First-principles data

Crystal & Space group & System & Method & Remark & Result & expt. \\
\hline
InGa5As3Sb3 & P1 & - & r²SCAN & - & a 4.225 angstrom; unit cell dimension b 7.331 angstrom; cell parameter along the c axis 11.13 angstrom & - \\
Zn3Mg4O7 & I4/mmm & silver substituting for zinc (site 2 of 2), doped with 6.67% silver & r²SCAN & - & a 2.989 angstrom; cell parameter along the c axis 30.01 angstrom; average distance from the impurity site to the 6 nearest atoms 2.265 angstrom; relative change in volume per atom 0.946 % & - \\
NiPt2CoFe6 & P4mm & - & GGA-PBEsol & - & a 2.712 angstrom; cell parameter along the c axis 16.35 angstrom & - \\
Ta4HfN4 & I4/m & - & r²SCAN & - & a 6.959 angstrom; cell parameter along the c axis 4.373 angstrom; density ρ 15.03 g/cm3; average nearest-neighbor distance 2.177 angstrom; average distance d_avg from N to the 6 nearest atoms 2.222 angstrom & - \\
NbTi2Zr3N6 & P3m1 & - & r²SCAN & - & a 3.144 angstrom; cell parameter along the c axis 15.39 angstrom & - \\
InCu8Mg3 & P3m1 & - & r²SCAN & - & a 4.940 angstrom; cell parameter along the c axis 7.999 angstrom & - \\
HgK2Cs2As2 & R-3m & - & r²SCAN & - & a 5.902 angstrom; cell parameter along the c axis 30.13 angstrom & - \\
ordered Hf0.375Zr0.625N & P-1 & - & r²SCAN & - & a 3.226 angstrom; unit cell dimension b 5.604 angstrom; cell parameter along the c axis 10.68 angstrom & - \\
PtIr3Ca2Si4 & C222 & iron substituting for iridium (4-fold site), sublattice concentration 1/9 & r²SCAN & - & a 5.742 angstrom; unit cell dimension b 5.755 angstrom; cell parameter along the c axis 10.11 angstrom; average distance from the impurity site to the 4 nearest atoms 2.356 angstrom; relative change in volume per atom -0.722 % & - \\
SnZnAg2S3Te & P1 & - & r²SCAN & - & a 5.658 angstrom; unit cell dimension b 5.660 angstrom; cell parameter along the c axis 7.345 angstrom & - \\
WCaO4 & I4_1/a & - & HSE & - & a 5.262 angstrom; cell parameter along the c axis 11.41 angstrom & a = 5.242, c = 11.372 Å (scheelite, 298 K, X-ray diffraction) \\
BiRh4Sr2Sb3 & C222 & - & r²SCAN & - & a 6.533 angstrom; unit cell dimension b 6.602 angstrom; cell parameter along the c axis 10.50 angstrom & - \\
In5Ga2P5As2 & Cm & Zn substituting for In (site 1 of 5), 1 in 15 & r²SCAN & - & a 7.112 angstrom; unit cell dimension b 4.108 angstrom; cell parameter along the c axis 23.66 angstrom; average distance from the impurity site to the 4 nearest atoms 2.400 angstrom; relative change in volume per atom -1.313 % & - \\
Sr2ZnPAs & - & (100) film, about 14 Å thick (on the ordered crystal's own axes) & GGA-PBEsol & - & a 4.194 angstrom; unit cell dimension b 9.086 angstrom; average nearest-neighbor distance 2.577 angstrom; vertical height h between the lowest and highest atoms 11.99 angstrom & - \\
In7Mg2 & P-31m & - & r²SCAN & - & a 5.968 angstrom; cell parameter along the c axis 7.294 angstrom; density ρ 6.292 g/cm3; average nearest-neighbor distance 3.127 angstrom; minimum nearest-neighbour distance 3.125 angstrom & - \\
Cr2Se3 & P-31c & Ni substituting for Cr (site 2 of 3), 1 in 16 & GGA-PBEsol & doubtful & a 6.205 angstrom; cell parameter along the c axis 11.33 angstrom; average distance from the impurity site to the 6 nearest atoms 2.470 angstrom; relative change in volume per atom -2.129 % & - \\
In7AlP4As4 & Pm & Si substituting for As (site 3 of 4), 25% Si & r²SCAN & - & a 7.287 angstrom; unit cell dimension b 4.164 angstrom; cell parameter along the c axis 14.03 angstrom; average distance from the impurity site to the 4 nearest atoms 2.589 angstrom; relative change in volume per atom -0.462 % & - \\
Si3GeSn2 & P3m1 & Sb substituting for Sn (site 1 of 4), 1 in 12 & r²SCAN & - & a 4.114 angstrom; cell parameter along the c axis 20.60 angstrom; average distance from the impurity site to the 4 nearest atoms 2.740 angstrom; relative change in volume per atom 0.324 % & - \\
CuNi2PdSc4 & R-3m & zinc substituting for palladium, sublattice concentration 1/4 & r²SCAN & - & a 4.538 angstrom; cell parameter along the c axis 22.25 angstrom; average distance from the impurity site to the 8 nearest atoms 2.800 angstrom; relative change in volume per atom 0.042 % & - \\
AgInTe2 & I-42d & - & r²SCAN & - & a 6.519 angstrom; cell parameter along the c axis 12.82 angstrom & a = 6.42, c = 12.59 Å (chalcopyrite, 298 K) \\
K2MgH4Cr2O10 & P-1 & chlorine substituting for oxygen (site 2 of 5), sublattice concentration 1/20 & HSE & - & a 5.831 angstrom; unit cell dimension b 6.590 angstrom; cell parameter along the c axis 7.747 angstrom; mean separation between the doped site and its nearest neighbour (NN) 2.207 angstrom; relative change in volume per atom 4.952 % & - \\
ordered Sr0.5Ca1.5Zn & P4mm & - & r²SCAN & - & a 3.770 angstrom; cell parameter along the c axis 13.51 angstrom & - \\
clinopyroxene InNaGe2O6 & - & - & HSE & - & a 10.29 angstrom; unit cell dimension b 9.215 angstrom; cell parameter along the c axis 5.635 angstrom & a = 10.222, b = 9.181, c = 5.593 Å (single crystal, 293 K, single-crystal X-ray diffraction, on the paper's own axes) \\
Ga2ZnO4 & Imma & - & r²SCAN & - & a 5.811 angstrom; unit cell dimension b 5.934 angstrom; cell parameter along the c axis 8.329 angstrom & - \\
Ti4MgS8 & R-3m & - & r²SCAN & - & a 6.843 angstrom; cell parameter along the c axis 18.49 angstrom & - \\
Pd4Pt2B & Fddd & - & r²SCAN & - & a 5.736 angstrom; unit cell dimension b 8.028 angstrom; cell parameter along the c axis 17.19 angstrom & - \\
HfV8Mo3 & P3m1 & Ta substituting for V (site 4 of 4), 1 in 24 & r²SCAN & - & a 5.030 angstrom; cell parameter along the c axis 8.079 angstrom; average distance from the impurity site to the 12 nearest atoms 2.762 angstrom; relative change in volume per atom 1.098 % & - \\
ordered RhNiAs0.5P0.5 & P4mm & iridium substituting for rhodium (next to 1 P), sublattice concentration 1/8 & r²SCAN & - & a 3.541 angstrom; cell parameter along the c axis 5.981 angstrom; mean separation between the doped site and its nearest neighbour (NN) 2.247 angstrom; relative change in volume per atom 0.201 % & - \\
YBa3Sb3 & C2/c & - & r²SCAN & - & a 10.70 angstrom; unit cell dimension b 13.73 angstrom; cell parameter along the c axis 8.652 angstrom & - \\
ZnIrTaMg & F-43m & - & r²SCAN & - & a 6.285 angstrom & - \\
ordered In0.25Ga0.75Se0.75S0.25 & - & silicon substituting for gallium (next to 1 In, 1 S and 2 Se) in a sheet, sublattice concentration 1/12 & r²SCAN & - & a 3.791 angstrom; unit cell dimension b 6.629 angstrom; vertical height h between the lowest and highest atoms 5.095 angstrom; average distance from the impurity site to the 4 nearest atoms 2.388 angstrom; per-atom area change ΔA/A_0 1.082 % & - \\
CuAsO4 & I-4 & zinc substituting for copper, sublattice concentration 1/4 & r²SCAN & - & a 5.603 angstrom; cell parameter along the c axis 5.070 angstrom; average distance from the impurity site to the 4 nearest atoms 1.899 angstrom; relative change in volume per atom 4.078 % & - \\